Computed values

We ran optB86b-vdW on a (111) slab of L12 Zn3Ti (film thickness 8.9 Å) and found that its DOS within ~0.2 eV of E_F is 0.870 states/eV per atom.
When a neutral Sn interstitial in Janus SnSSe (P3m1) (under +0.8% of biaxial strain in the (0001) plane, 27-atom cell, from the pure elements) is calculated with PBE+D3(BJ), the defect formation enthalpy ΔH_f is 0.7 eV.
When orthorhombic Al3In3P2As4 (#21) is calculated with r2SCAN, the effective mass of electrons is 0.10 m0.
In the lab, InAs (F-43m) shows an ionisation energy of 5.31 eV (photothreshold). We ran HSE03 on the (10-10) surface of wurtzite InAs (P63mc) (14.9 Å film) and found that its valence band maximum below the vacuum level is 5.1 eV.
We ran PBEsol on tetragonal Ga4Ti2Zr (#139) and found that its a-axis length is 6.492 angstrom and its cell length c is 5.381 angstrom.
When a (100) film of NbSiAs (about 10 Å thick, with Sn for the outermost As) is calculated with PBEsol, the work function φ is 4.5 eV.
When the Al_Si defect in B1 carborundum (Al doping level: 6.25%) is calculated with r2SCAN, the a-axis length is 4.036 angstrom, the average distance from the dopant site to its 6 nearest neighbors is 2.079 angstrom and the relative change in volume per atom is 0.507 %.
When a neutral Al-on-Ga antisite in Al3GaN4 (Pm-3m) (32-atom cell, from the pure elements) is calculated with PBEsol, the defect formation enthalpy ΔH_f is -2.7 eV.
When Cd substituting for Tl in Pt2TlS3 (P-3m1) (1 in 6) is calculated with PBE, the a-axis length is 7.218 angstrom, the cell length c is 5.925 angstrom, the average distance from the dopant site to its 3 nearest neighbors is 2.971 angstrom and the relative change in volume per atom is -4.810 %.
When trigonal AlTaTiC (#164) is calculated with PW91, the DOS within ~0.4 eV of E_F is 0.318 states/eV per atom.
When the neutral v_O defect (next to 1 Ge and 2 Sn) in orthorhombic Sn2GeSiO8 (#65) (supercell size: 24 atoms) is calculated with HSE06@PBE, the theoretical largest gap near E_F is 2.500 eV and the theoretical energy separation between the highest filled and lowest empty states is 2.500 eV.
Measurements on PdCo (alloy, Fm-3m) find a saturation moment per atom of 1.165 μB (magnetic induction). We ran PBEsol on hexagonal PdCo (#187) and found that its magnetic moment is 1.1 μ_B/atom.
We ran MACE-MPA-0 (machine-learned potential) on a (010) slab of orthorhombic AlGaScN3 (#44) (film thickness 6.5 Å) and found that its surface energy per unit area is 0.9 J/m2.
When MgO (Fm-3m) is measured, the mean surface energy is 1 J/m² (298 K, in vacuum or inert gas). When a (110) slab of magnesia (film thickness 8.8 Å) is calculated with r2SCAN, the surface energy per unit area is 2.5 J/m2.
When a (010) slab of orthorhombic NiPtSi2 (#31) (film thickness 10.8 Å) is calculated with PBE, the surface energy per unit area is 1.7 J/m2.
We ran PBE on rhombohedral NbTaLi2O6 (#146) and found that its D_calc is 5.541 g cm⁻³, its average nearest-neighbor distance is 1.960 angstrom, its a-axis length is 5.250 angstrom, its cell length c is 14.45 angstrom, its mean interatomic distance between niobium and its 3 nearest neighbouring atoms is 1.901 angstrom and its mean interatomic distance between tantalum and its 3 nearest neighbouring atoms is 1.916 angstrom.
We ran PBEsol on monoclinic Be2Si2As3P (#6) and found that its a-axis length is 6.409 angstrom, its cell parameter along the b axis is 3.727 angstrom and its cell length c is 6.450 angstrom.
When trigonal TaHf4S6Te4 (#164) is calculated with r2SCAN+D3(BJ), the DOS within ~0.4 eV of E_F is 0.302 states/eV per atom.
We ran PBEsol on GeSi2N4 (I-42d) and found that its a-axis length is 6.543 angstrom, its cell length c is 6.635 angstrom, its D_calc is 4.322 g cm⁻³, its average nearest-neighbor distance is 1.759 angstrom and its mean interatomic distance between germanium and its 4 nearest neighbouring atoms is 1.850 angstrom.
We ran PBEsol on the (100) surface of BaSrZrTiO6 (I-4) (8.6 Å film) and found that its average nearest-neighbor distance is 2.057 angstrom, its slab thickness between the outermost nuclei is 7.801 angstrom and its minimum interatomic distance is 1.756 angstrom.
When a neutral Na vacancy in NaPF6 (R-3) (32-atom cell) is calculated with PBEsol, the mean outward NN displacement Δr around the defect is 0.063 angstrom and the maximum host-atom displacement is 0.081 angstrom.
When monoclinic MoWS3Se (#8) is calculated with vdW-DF-cx (remark: doubtful), the effective mass of electrons is 0.59 m0.
When rhombohedral Sn3TiS8 (#166) is calculated with PET-OMat-S (machine-learned potential), the bulk modulus K is 38 GPa.
When AlGaP2 (P-4m2) is calculated with PBE, the orientationally averaged electronic relative permittivity ε_r,∞ is 9.331 and the zero-frequency electronic refractive index (directional average) is 3.055.
When a (11-20) slab of rhombohedral ordered Cd0.5Hg0.5Te (#160) (film thickness 7.0 Å) is calculated with HSE06, the theoretical direct band gap is 1.711 eV.
We ran SevenNet-0 (machine-learned potential) on the (100) surface of NaMnP (P4/nmm) (5.6 Å film) and found that its surface energy per unit area is 0.8 J/m2.
We ran r2SCAN on a film with its surfaces parallel to the (001) planes of hafnium monocarbide (ca. 12 Å thick) and found that its work function φ is 4.2 eV.
When the neutral Ge_Si defect in rhombohedral ordered Ge1.5Si1.5N4 (#146) (28-atom cell, chemical potentials of the pure elements) is calculated with PBE+D3(BJ) (remark: doubtful: it includes the strain energy of another functional's geometry), the defect formation enthalpy ΔH_f is 2.3 eV.
We ran LDA on the Pb_Zn defect in B32 ZnLi (sublattice concentration 1/16) and found that its DOS within ~0.4 eV of E_F is 0.297 states/eV per atom.
When the In_Ge defect in orthorhombic Ti3TaSi3Ge (#25) (sublattice concentration 1/4) is calculated with LDA, the DOS within ~0.4 eV of E_F is 0.610 states/eV per atom.
We ran PBE+D3(BJ) on a sheet of 1T-HfS2 (P-3m1) (3 layers) and found that its electron affinity is 5.2 eV.
We ran PBE on the (100) surface of MgZnO2 (Pmn21) (9.9 Å film) and found that its valence band maximum below the vacuum level is 5.8 eV.